First-principles data

Crystal & Symmetry & Method & Remark & Result & experiment \\
\hline
Al1 Li1 O6 Si2 & No. 82 & r2SCAN+D4 & - & mean atomic volume 12.0 Å3/atom & Al1 Li1 O6 Si2 (C2/c): volume = 9.74 Å³/atom (diffraction) \\
Co1 Mn1 O5 Sr2 & No. 26 & r2SCAN & - & maximum local moment m_max 3.09 Bohr magnetons; μ_0M_s 0.00 T; energy of the lowest non-ferromagnetic order relative to the ferromagnetic state -134 meV per magnetic atom & - \\
TiSiAs & Pnma & r2SCAN+rVV10 & - & formation energy per atom -0.65 eV/atom & - \\
F8 Pt1 Sb1 & No. 2 & r2SCAN & - & calculated Eg (direct) 0.84 eV & - \\
Pb3AlF9·H2O & No. 2 & r2SCAN+rVV10 & - & mean atomic volume 12.6 Å3/atom & volume = 13.00 Å³/atom (diffraction) \\
B4 Co2 Mn1 Mo3 & No. 25 & r2SCAN & - & mass density 8.45 g/cm3; cohesive energy 5.84 eV/atom; DOS(EF) 0.45 per eV per atom & - \\
K1 La3 P2 S2 & No. 166 & r2SCAN+rVV10 & - & formation energy per atom -2.01 eV/atom & - \\
Mn1 O7 P2 & No. 176 & r2SCAN+U & the magnetic order is undecided & maximum local moment m_max 2.58 Bohr magnetons; μ_0M_s 0.29 T; energy of the lowest non-ferromagnetic order relative to the ferromagnetic state 0.0 meV per magnetic atom & - \\
F6 Na1 Pa1 & No. 84 & HSE06 & - & calculated energy gap 6.41 eV & - \\
rutile NbO2 & - & r2SCAN & - & mean atomic volume 11.8 Å3/atom & NbO2 (I41/a): volume = 11.72 Å³/atom (diffraction) \\
Fe1 Na1 Nd1 O6 W1 & No. 4 & r2SCAN+U & 4f moments left out & magnetic moment per atom 0.00 μ_B/atom & - \\
Ba1 Fe2 N2 & No. 139 & r2SCAN & - & maximum local moment m_max 2.61 Bohr magnetons; μ_0M_s 0.00 T; modulus of the electron spin polarization P(EF) 0.0 %; energy of the lowest non-ferromagnetic order relative to the ferromagnetic state -390 meV per magnetic atom & - \\